DFT results

crystal & symmetry & system & functional & remark & result & observed \\
\hline
Co3V2 & I4/mmm, #139 & under 16 GPa pressure & SevenNet-l3i5 (machine-learned potential) & without LO-TO splitting & top zone-centre optical mode 320 cm⁻¹ & - \\
Lu3SSb2 & P-3m1, #164 & - & MACE-MPA-0 (machine-learned potential) & - & formation energy per atom -1.3 eV per atom & - \\
LaNi2Sc & Amm2, #38 & - & MACE-MPA-0 (machine-learned potential) & - & average volume per atom 20 Å^3/atom & - \\
SiC & C2/m & - & GFN1-xTB (tight binding) & - & average volume per atom 12 Å^3/atom & SiC (R3m): volume 10.36 Å³/atom (diffraction) \\
AlCdCuTe3 & Cm, #8 & - & HSE06 & - & average volume per atom 30 Å^3/atom & - \\
Mg2La2Pd & I4/mmm & +1.5% biaxial strain in the (001) plane & HSE06 & without LO-TO splitting & top zone-centre optical mode 211 cm⁻¹ & - \\
V2Sn & I4/mmm & +2% biaxial strain in the (100) plane & rev-vdW-DF2 & without LO-TO splitting & top zone-centre optical mode 281 cm⁻¹ & - \\
GePb2Te3 & C2/m & on the lattice of GeSn2Te3 & HLE17 & - & theoretical min. direct gap 1.026 eV & - \\
O4PbSi & P2/c, #13 & - & r²SCAN & - & average volume per atom 10 Å^3/atom & - \\
CV2 & P-3m1, #164 & - & GFN1-xTB (tight binding) & - & average volume per atom 11 Å^3/atom & CV2 (Pbcn): volume 10.99 Å³/atom (diffraction) \\
InN2Sc & Pmma, #51 & - & LDA & - & formation energy per atom -1.3 eV per atom & - \\
LiNbO2 & P63/mmc & - & LDA & - & average volume per atom 9 Å^3/atom & volume 9.66 Å³/atom (diffraction) \\